When Pb(VO)2(PO4)2 (P21/c) is calculated with r2SCAN+U (remark: the magnetic order is undecided), the largest atomic moment is 0.73 μB and the magnetisation is 0.12 T.
In experiments on LiMnAs (P4/nmm), the ordered moment is 3.72 μB (for Mn, at 1.6 K, by neutron diffraction, on a powder). When LiMnAs (P4/nmm) is calculated with r2SCAN+rVV10, the largest atomic moment is 3.76 μB, the magnetisation is 0.00 T and the lead of parallel spins over the best other order is -494 meV per magnetic atom.
When LiMnPO4·6H2O (R3c) is calculated with r2SCAN+U+rVV10 (remark: the magnetic order is undecided), the largest atomic moment is 4.29 μB and the magnetisation is 0.28 T.
When BiVO3 (Cc) is calculated with PBE+U (remark: the magnetic order is undecided), the largest atomic moment is 1.52 μB, the magnetisation is 0.36 T and the lead of parallel spins over the best other order is 0.0 meV per magnetic atom.
Experiment gives Ba2NiReO6 (Fm-3m) a saturation moment per atom of 0.1 μB. Experiment gives Ba2NiReO6 (six-layer hexagonal, P3m1) an ordered moment of 1.6 μB (for Ni, along c, neutron powder diffraction). We ran r2SCAN+U on Ba2NiReO6 (Fm-3m) and found that its largest atomic moment is 1.75 μB, its magnetisation is 0.27 T, its size of the spin polarisation at Fermi level is 100 % and its lead of parallel spins over the best other order is 7 meV per magnetic atom.
We ran r2SCAN+U+rVV10 on FeNbI6 (C2) and found that its largest atomic moment is 3.59 μB, its magnetisation is 0.12 T and its lead of parallel spins over the best other order is -3.9 meV per magnetic atom.
We ran r²SCAN on LiLaEuCd (F-43m) and found that its largest atomic moment is 6.98 μB, its magnetisation is 0.00 T, its size of the spin polarisation at Fermi level is 0.0 % and its lead of parallel spins over the best other order is -57 meV per magnetic atom.
When K2CuPtO4 (Cmmm) is calculated with r²SCAN, the largest atomic moment is 0.50 μB, the magnetisation is 0.00 T and the lead of parallel spins over the best other order is -98 meV per magnetic atom.
We ran r²SCAN on VFeCo2 (P4/mmm) and found that its largest atomic moment is 3.09 μB, its magnetisation is 1.70 T, its size of the spin polarisation at Fermi level is 65 % and its lead of parallel spins over the best other order is 42 meV per magnetic atom.
We ran GGA-PBE on CoOsO4 (F-43m) and found that its largest atomic moment is 1.72 μB, its magnetisation is 0.08 T, its size of the spin polarisation at Fermi level is 100 % and its lead of parallel spins over the best other order is 29 meV per magnetic atom.
We ran GGA-PBE on Cr3SnN (Pm-3m) and found that its largest atomic moment is 1.22 μB, its magnetisation is 0.00 T, its size of the spin polarisation at Fermi level is 0.0 % and its lead of parallel spins over the best other order is -61 meV per magnetic atom.
When NaAcRe2O6 (Pmn21) is calculated with r²SCAN, the largest atomic moment is 1.16 μB, the magnetisation is 0.00 T and the lead of parallel spins over the best other order is -412 meV per magnetic atom.
We ran GGA-PBE on CsMnAs (P4/nmm) and found that its largest atomic moment is 3.47 μB, its magnetisation is 0.00 T, its size of the spin polarisation at Fermi level is 0.0 % and its lead of parallel spins over the best other order is -346 meV per magnetic atom.
When ReCo (Pmma) is calculated with r²SCAN, the largest atomic moment is 1.04 μB, the magnetisation is 0.00 T, the size of the spin polarisation at Fermi level is 0.0 % and the lead of parallel spins over the best other order is -36 meV per magnetic atom.
When MnCuP (Fddd) is calculated with r2SCAN+rVV10, the largest atomic moment is 3.54 μB, the magnetisation is 0.00 T and the lead of parallel spins over the best other order is -355 meV per magnetic atom.
When BaCr2H6 (Cmmm) is calculated with r²SCAN, the largest atomic moment is 2.53 μB, the magnetisation is 0.00 T and the lead of parallel spins over the best other order is -167 meV per magnetic atom.